## CdHgZn2Se4 (Pmm2), In_Hg, 1 of 4 replaced
PBEsol+D3 results
computed maximum bandgap in the neighbourhood of the Fermi energy: 0.384 eV
computed E_LUMO − E_HOMO: 0.000 eV

## V2Pt3S3Se7, isolated sheet
HSE results
computed maximum bandgap in the neighbourhood of the Fermi energy: 0.914 eV
computed E_LUMO − E_HOMO: 0.914 eV
maximum site-projected spin moment: 1.252 Bohr magnetons

## In5Ga2As7 (P1), neutral Ga_In (site 5 of 5), 28 atoms per supercell
HISS results
computed maximum bandgap in the neighbourhood of the Fermi energy: 0.799 eV
computed E_LUMO − E_HOMO: 0.799 eV

## GeSi3 (P-4m2), In_Ge (site 1 of 2), 1 of 12 replaced
r²SCAN results
computed maximum bandgap in the neighbourhood of the Fermi energy: 0.261 eV
computed E_LUMO − E_HOMO: 0.000 eV

## Mo3Se4 (R-3), W substituting for Mo, 1 in 12
MS0 results
computed maximum bandgap in the neighbourhood of the Fermi energy: 1.258 eV
computed E_LUMO − E_HOMO: 0.000 eV
measured: undoped Mo3Se4 (Chevrel phase, R-3): band gap 0 eV (a metal, no gap)

## Cs3IrF6 (C2/m), K_Cs (6-fold site), 1 of 9 replaced
DD-RSH-CAM results
computed maximum bandgap in the neighbourhood of the Fermi energy: 8.266 eV
computed E_LUMO − E_HOMO: 8.266 eV

## WO3 (P2_12_12_1)
HISS results
computed maximum bandgap in the neighbourhood of the Fermi energy: 3.650 eV
computed E_LUMO − E_HOMO: 3.650 eV
measured: WO3 (phase not stated): band gap 2.7 eV (indirect, approximate)

## Na2ScAgF6 (R3), neutral V_Na (site 2 of 2), 30 atoms per supercell
HSE results
computed maximum bandgap in the neighbourhood of the Fermi energy: 4.270 eV
computed E_LUMO − E_HOMO: 0.690 eV
total spin moment m_s of the cell: 1 Bohr magnetons
maximum site-projected spin moment: 0.691 Bohr magnetons

## SrMnF5 (C2/c), Br_F (site 1 of 3), 1 of 20 replaced
r²SCAN results
remark: not the ground state
computed maximum bandgap in the neighbourhood of the Fermi energy: 1.116 eV
computed E_LUMO − E_HOMO: 0.793 eV

## zinc-blende SiGe (F-43m)
HSE results
computed maximum bandgap in the neighbourhood of the Fermi energy: 1.266 eV
computed E_LUMO − E_HOMO: 1.266 eV
measured: Si0.5Ge0.5 (alloy, amorphous): optical gap 1.43 eV (film, hydrogenated a-Si,Ge:H, about 50 at.% Ge, magnetron sputtered, Tauc plot)

## OII-HfO2, Fe_Hf, 1 of 8 replaced
r2SCAN+rVV10 results
computed maximum bandgap in the neighbourhood of the Fermi energy: 1.675 eV
computed E_LUMO − E_HOMO: 1.328 eV
measured: undoped HfO2 (monoclinic, P21/c): band gap 5.8 eV

## Mg2Sn3ZnO6 (Pm), neutral V_Mg (site 1 of 2), 24 atoms per supercell
HSE06+D3(BJ) results
remark: doubtful: the moment doesn't fit the electron count, so bands are partly filled on this k-mesh
computed maximum bandgap in the neighbourhood of the Fermi energy: 0.834 eV
computed E_LUMO − E_HOMO: 0.000 eV
total spin moment m_s of the cell: 1 Bohr magnetons
maximum site-projected spin moment: 0.210 Bohr magnetons

## KAuBr6 (P-1)
HSE results
computed maximum bandgap in the neighbourhood of the Fermi energy: 2.249 eV
computed E_LUMO − E_HOMO: 2.249 eV

## Cd2ZnTe3 (P1)
LDA results
computed maximum bandgap in the neighbourhood of the Fermi energy: 0.554 eV
computed E_LUMO − E_HOMO: 0.554 eV

## MgZn3S4 (Cm), Hg substituting for Zn (site 1 of 3), 1 in 12
vdW-DF3-opt2 results
computed maximum bandgap in the neighbourhood of the Fermi energy: 1.818 eV
computed E_LUMO − E_HOMO: 1.818 eV
measured: Zn0.75Mg0.25S (alloy, P63mc): band gap 3.95 eV (film, 300 K, optical transmission)

## InAt3 (C2/m)
WC results
computed maximum bandgap in the neighbourhood of the Fermi energy: 0.763 eV
computed E_LUMO − E_HOMO: 0.763 eV

## WMo4Se10 (Cm)
MGGAC results
computed maximum bandgap in the neighbourhood of the Fermi energy: 1.070 eV
computed E_LUMO − E_HOMO: 1.070 eV
measured: Mo0.8W0.2Se2 (alloy, P63/mmc): smallest direct gap 1.55 eV (single crystal, 300 K, A exciton transition energy, exciton binding not added, piezoreflectance)

## Mg3CdZn2Te6 (Cm), neutral Cd_Mg (site 3 of 3), 36 atoms per supercell
GW (G0W0 from r2SCAN) results
computed maximum bandgap in the neighbourhood of the Fermi energy: 2.570 eV
computed E_LUMO − E_HOMO: 2.570 eV

## Rh2O3(II)-type Al2O3, Sb_Al, 1 of 16 replaced
SCAN+rVV10 results
computed maximum bandgap in the neighbourhood of the Fermi energy: 3.820 eV
computed E_LUMO − E_HOMO: 3.820 eV
measured: undoped Al2O3 (α (corundum), R-3c): band gap 9.0 eV (approximate value)

## SrCa3Sn4O12 (Pm)
HSE results
computed maximum bandgap in the neighbourhood of the Fermi energy: 4.025 eV
computed E_LUMO − E_HOMO: 4.025 eV

## Ag2ZnSiTe4 (I-4)
AM05 results
computed maximum bandgap in the neighbourhood of the Fermi energy: 0.637 eV
computed E_LUMO − E_HOMO: 0.637 eV

## B-V2O5 (C2/c), Sn_V, 1 of 12 replaced
HSE results
computed maximum bandgap in the neighbourhood of the Fermi energy: 2.660 eV
computed E_LUMO − E_HOMO: 0.000 eV
measured: undoped V2O5 (orthorhombic, Pmmn): optical gap 2.2 eV (single crystal, optical absorption edge)

## Tl2AlF5 (Cmcm), In_Tl, 1 of 8 replaced
HSE results
computed maximum bandgap in the neighbourhood of the Fermi energy: 3.901 eV
computed E_LUMO − E_HOMO: 3.901 eV

## ScBiO4 (Cmmm), Hf_Sc, 1 of 4 replaced
r²SCAN results
computed maximum bandgap in the neighbourhood of the Fermi energy: 1.999 eV
computed E_LUMO − E_HOMO: 0.000 eV